Calculated properties

* Ti2Pt9Pd (space group P4/mmm), substitutional Ag on the Pt site (site 2 of 4), 1 in 18: PBEsol D(E) averaged from about 0.4 eV below to about 0.4 eV above E_F 0.692 states/eV per atom
* CoCuInBi (space group Pmn21): r2SCAN+rVV10 D(E) averaged from about 0.4 eV below to about 0.4 eV above E_F 0.590 states/eV per atom
* K3DyV2O8 (space group P-3m1): HISS (remark: not the ground state) calculated E_LUMO − E_HOMO 5.816 eV, largest local magnetic moment (spin contribution) 4.924 μ_B
* PuRu (space group Pm-3m), (110) surface, 4.7 Å film: PBEsol (remark: doubtful) D(E) averaged from about 0.2 eV below to about 0.2 eV above E_F 2.890 states/eV per atom, spin polarization around the Fermi energy 71.81 %, largest local magnetic moment (spin contribution) 4.893 μ_B
* NiAu2 (space group I4/mmm), (1 1 0) facet, 4.0 Å film: MACE-MPA-0 (machine-learned potential) γ_surf 1.12 J m-2
* InGa5As3Sb3 (space group Pm), neutral In antisite on the As site (site 3 of 3), 24-atom cell: SCAN+rVV10 calculated E_LUMO − E_HOMO 0.000 eV
* CaMg2LaAg4 (space group R-3m), neutral La vacancy, 32-atom cell: r2SCAN mean outward relaxation of the nearest neighbours around the defect -0.599 Å, max. displacement of host atoms 0.659 Å
* Si2Se, substitutional Bi on the Se site in a sheet, 1 in 16: HSE06 (remark: doubtful) electron affinity χ 4.48 eV
* Cs2PbZn2S4 (space group C2/m): PBEsol B_0 31 GPa
* ZrNbW2N4 (space group P-6m2), (11-20) facet, 7.3 Å film: vdW-DF-cx (remark: doubtful: it includes the strain energy of another functional's geometry) γ_surf 2.50 J m-2
* MgCd3S2Se2 (space group R3m), neutral vacant Cd site (next to 4 Se), 32-atom cell: r2SCAN mean outward relaxation of the nearest neighbours around the defect -0.190 Å, max. displacement of host atoms 0.262 Å
* Sc3ZnAl3Si2 (space group P-62m), (10-10) facet, 5.8 Å film: HISS (remark: doubtful: it includes the strain energy of another functional's geometry) γ_surf 1.33 J m-2
* Mg3Au2In2Ge2 (space group Cm): MACE-MPA-0 (machine-learned potential) mean atomic volume 21.4 Å3/atom
* CrRu3 (space group Imm2): r2SCAN mean atomic volume 13.0 Å3/atom
* Ba2ZrTiO6 (space group P4mm), neutral vacant Ba site, 30-atom cell, from the pure elements: r2SCAN formation energy E_f 9.77 eV
* InGa3N2As2 (space group P3m1), neutral vacant As site (next to 3 Ga and 1 In), 32-atom cell, from the pure elements: r2SCAN (remark: doubtful) formation energy E_f 0.48 eV
* Hf3ZrIn3 (space group P63/m), (0001) surface, 10.0 Å film: r2SCAN mean distance to the closest neighbouring atom 2.979 Å, film thickness measured between the outermost atomic centers 7.752 Å, minimum distance between any two atoms 2.915 Å
* Cd5ZnS4Se2 (space group P3m1), neutral S vacancy (site 4 of 4), 36-atom cell: BLYP calculated largest spacing between adjacent energy levels near the Fermi level 0.871 eV, calculated E_LUMO − E_HOMO 0.871 eV
* Mg2LaZn4 (space group I4/mmm): r2SCAN formation energy from the elements -0.25 eV/atom
* CaGe2P2 (space group R-3m), nanosheet, 2 layers: rVV10 cleaving energy 0.71 J m-2
* IrCuZnGa, (100)-oriented film, about 10 Å thick, with Au for the outermost Cu: HSEsol (remark: doubtful) D(E) averaged from about 0.2 eV below to about 0.2 eV above E_F 0.298 states/eV per atom
* Fe5Co3Pd2 (space group P4/mmm), (1 0 1) facet, 5.4 Å film: PBEsol D(E) averaged from about 0.2 eV below to about 0.2 eV above E_F 0.858 states/eV per atom, spin polarization around the Fermi energy -60.25 %
* InMnTiS3 (space group Cmcm), neutral Mn antisite on the Ti site, 36-atom cell, from the pure elements: r2SCAN (remark: not the ground state; doubtful) formation energy E_f 1.90 eV
* La2Pd2Sn (space group P4/mbm), (1 0 0) facet, 15.6 Å film: HSE06 D(E) averaged from about 0.2 eV below to about 0.2 eV above E_F 0.472 states/eV per atom
* Ba4SbBr5 (space group C2/m), (0 1 0) facet, 9.8 Å film: PBEsol+D3(BJ) electron affinity χ 2.86 eV
* HfTiSi, (101)-oriented film, about 10 Å thick (on the ordered crystal's own axes), with Ta for the outermost Ti: LDA work function Φ 3.07 eV
* CaY3Ag4 (space group P4/mmm), neutral native Y interstitial, 32-atom cell, from the pure elements: TM (remark: doubtful: it includes the strain energy of another functional's geometry) formation energy E_f 2.99 eV
* Zr3S (space group P1), neutral native S interstitial, 32-atom cell: PBEsol D(E) averaged from about 0.4 eV below to about 0.4 eV above E_F 0.774 states/eV per atom
* RhPt2Cu5 (space group I4/mmm), neutral Rh-on-Cu antisite (next to 6 Cu, 4 Pt and 2 Rh), 32-atom cell: PBEsol D(E) averaged from about 0.4 eV below to about 0.4 eV above E_F 0.854 states/eV per atom
* Ga4N3As (space group Cm), Pb substituting for Ga (next to 3 N), 1 in 16: r2SCAN substitutional energy 3.42 eV
* BaCdOS (space group P63mc): HSE06 formation energy from the elements -1.78 eV/atom
* scheelite ScVO4, substitutional Cu on the vanadium site, 1 in 10: HSE06 calculated largest spacing between adjacent energy levels near the Fermi level 1.393 eV, calculated E_LUMO − E_HOMO 0.344 eV, M_tot per cell 2 μ_B, largest local magnetic moment (spin contribution) 0.513 μ_B; vs lab value: undoped ScVO4 (I41/amd): optical gap 3.49 eV (77 K, lowest band of the luminescence excitation spectrum)